| formula | symmetry | case | method | remark | result | experiment |
|---|---|---|---|---|---|---|
| RbNaZn2Sb2 (rubidium sodium zinc antimonide) | P-3m1 | - | PBEsol | doubtful | static relative permittivity 20.4 | - |
| Cu3TaS2Te2 | Cmm2 | at 2 GPa | r2SCAN | - | static relative permittivity 8.0 | - |
| Nb2GaC MAX phase | P63/mmc | +1.5% biaxial strain in the (0001) plane, other dimensions held | PBEsol | without LO-TO splitting | highest Γ-point phonon frequency 635 cm⁻¹ | - |
| LiBiS2 (lithium bismuth sulfide) | R-3m | - | SevenNet-0 (machine-learned potential) | - | mean atomic volume 21.8 A^3/atom | - |
| CdGa2O4 spinel | - | - | HSE06 | - | calculated band gap 3.41 eV | band gap = 3.5 eV (powder, diffuse reflectance) |
| Zn2Si | Fm-3m | -2% biaxial strain in the (001) plane | LDA | without LO-TO splitting | highest Γ-point phonon frequency 271 cm⁻¹ | - |
| CdLa3O | Pm-3m | -1% uniaxial strain along [110] | HSE06 | doubtful | electronic density of states near the Fermi level (within about 0.2 eV) 0.537 states/eV per atom | - |
| GaAsO4 | C222_1 | - | r2SCAN+rVV10 | - | mean atomic volume 14.0 A^3/atom | GaAsO4 (P3121): volume = 13.63 Å³/atom (293 K, diffraction) |
| intermetallic MgAgSn | P6_3/mmc | - | HSE06 | doubtful: it relaxed to a cell whose proportions differ from the given one's by over 8% | electronic density of states near the Fermi level (within about 0.2 eV) 0.221 states/eV per atom | - |
| TaNi2Al | Fm-3m | -0.5% biaxial strain in the (001) plane | r2SCAN | without LO-TO splitting | highest Γ-point phonon frequency 311 cm⁻¹ | - |
| ordered Mg0.125Cd0.875Te | P3m1 | - | PBEsol | without LO-TO splitting | highest Γ-point phonon frequency 243 cm⁻¹ | - |
| Zn2In | Pmmn | - | PBEsol | - | E_f 0.13 eV per atom | - |